{"formula": "ilmenite-type LiTaO₃", "sg": "R3̄", "experiment": "LiTaO3 (R3c): smallest direct gap 4.9 eV (298 K), band gap 4.6 eV; LiTaO3 (trigonal, R3c): density 7.45 g/cm³ (single crystal, 298 K)", "xc": "PBE0", "calculated minimum direct energy gap [eV]": 6.96, "calculated E_gap with SO coupling [eV]": 6.92, "D_calc [g/cm^3]": 6.96}
{"formula": "monoclinic As1 O4 Sb1", "sg": "P2₁/m", "xc": "HSE06", "calculated minimum direct energy gap [eV]": 4.91}
{"formula": "orthorhombic Ag2 Na4 Se3", "sg": "Imm2", "xc": "HSE06", "calculated minimum direct energy gap [eV]": 2.67, "D_calc [g/cm^3]": 3.75}
{"formula": "ilmenite MgSnO₃", "xc": "HSE06", "calculated minimum direct energy gap [eV]": 4.83, "D_calc [g/cm^3]": 5.64, "energy above the convex hull of competing phases [meV/atom]": 15}
{"formula": "Ba5Au2O8", "sg": "I4/mmm", "xc": "HSE06", "calculated minimum direct energy gap [eV]": 2.85, "calculated E_gap with SO coupling [eV]": 2.86}
{"formula": "K2TiSe3", "sg": "C2/c", "xc": "r2SCAN+rVV10", "calculated minimum direct energy gap [eV]": 1.20}
{"formula": "orthorhombic Li2 O3 Ti1", "sg": "Cmc2₁", "xc": "HSE06", "calculated minimum direct energy gap [eV]": 5.87}
{"formula": "monoclinic Bi1 O1 S2 Sb1", "sg": "P2₁/m", "xc": "HSE06", "calculated minimum direct energy gap [eV]": 0.63}
{"formula": "LuCuZnS3", "sg": "R3m", "xc": "HSE06", "calculated minimum direct energy gap [eV]": 2.84}
{"formula": "rhombohedral Cd1 Cl3 Cu1", "sg": "R3̄c", "xc": "r2SCAN+rVV10", "calculated minimum direct energy gap [eV]": 1.12}
{"formula": "LiYSe2", "sg": "R-3m", "xc": "HSE06", "calculated minimum direct energy gap [eV]": 3.62}
{"formula": "NaBiTe2O8", "sg": "C2", "xc": "PBEsol", "calculated minimum direct energy gap [eV]": 1.92}
{"formula": "orthorhombic Pd3 Rb2 Se4", "sg": "Fddd", "xc": "HSE06", "calculated minimum direct energy gap [eV]": 1.84}
{"formula": "HgF2", "sg": "P4/nmm", "xc": "HSE06", "calculated minimum direct energy gap [eV]": 3.22}
{"formula": "tetragonal Mg2 O10 Rb1 Ta3", "sg": "P4/mmm", "xc": "HSE06", "calculated minimum direct energy gap [eV]": 3.81, "D_calc [g/cm^3]": 6.13, "energy above the convex hull of competing phases [meV/atom]": 245}
{"formula": "monoclinic Bi2 Cl8 Hg3 Se2", "sg": "C2/m", "xc": "HSE06", "calculated minimum direct energy gap [eV]": 4.15}
{"formula": "Sr3CaH4Br4", "sg": "P4mm", "xc": "HSE06+D3", "calculated minimum direct energy gap [eV]": 4.69, "D_calc [g/cm^3]": 4.36, "energy above the convex hull of competing phases [meV/atom]": 9}
{"formula": "monoclinic Ba1 Er2 O10 Si3", "sg": "P2₁/m", "xc": "HSE06", "remark": "4f levels left out", "calculated minimum direct energy gap [eV]": 6.64}
{"formula": "orthorhombic F3 O1 Ta1", "sg": "Cmcm", "xc": "HSE06", "calculated minimum direct energy gap [eV]": 5.99, "calculated E_gap with SO coupling [eV]": 5.96, "D_calc [g/cm^3]": 4.82, "energy above the convex hull of competing phases [meV/atom]": 36}
{"formula": "orthorhombic Cs2 Ni3 Se4", "sg": "Fmmm", "xc": "HSE06", "calculated minimum direct energy gap [eV]": 2.33}
{"formula": "KTi3TaO9", "sg": "Pmn21", "xc": "HSE06", "calculated minimum direct energy gap [eV]": 4.68, "calculated E_gap with SO coupling [eV]": 4.49}
{"formula": "monoclinic Cl1 F1 Sn1", "sg": "P2₁/m", "xc": "r2SCAN+rVV10", "calculated minimum direct energy gap [eV]": 3.71}
{"formula": "PtSnTe", "sg": "Pca21", "xc": "HSE06", "calculated minimum direct energy gap [eV]": 0.37}
{"formula": "hexagonal Cs5 Ge1 P3", "sg": "P6̄2m", "xc": "HSE06", "calculated minimum direct energy gap [eV]": 0.95}
{"formula": "orthorhombic Cu1 Ru2 Sb3 Ti3", "sg": "Imm2", "xc": "HSE06", "calculated minimum direct energy gap [eV]": 1.11}
{"formula": "tetragonal F5 O1 Rb2 V1", "sg": "I4mm", "xc": "HSE06", "calculated minimum direct energy gap [eV]": 4.98}
{"formula": "Ga2Nb3Br9", "sg": "C2/m", "xc": "HSE06", "calculated minimum direct energy gap [eV]": 1.38}
{"formula": "orthorhombic Cd1 O4 Zn3", "sg": "Pmn2₁", "experiment": "Cd1 O4 Zn3 (alloy, P63mc): band gap 2.46 eV (film, near-band-edge luminescence)", "xc": "HSE06", "calculated minimum direct energy gap [eV]": 2.00}
{"formula": "PbCuScS3", "sg": "C2/m", "xc": "HSE06", "calculated minimum direct energy gap [eV]": 2.09}
{"formula": "tetragonal Al2 Ba1 F8", "sg": "I4/mmm", "xc": "HSE06", "calculated minimum direct energy gap [eV]": 9.37}
{"formula": "rhombohedral Na2 Ni3 S4", "sg": "R3̄m", "xc": "HSE06", "calculated minimum direct energy gap [eV]": 2.14}
{"formula": "Sr2NbN3", "sg": "C2/c", "xc": "HSE06", "calculated minimum direct energy gap [eV]": 3.40}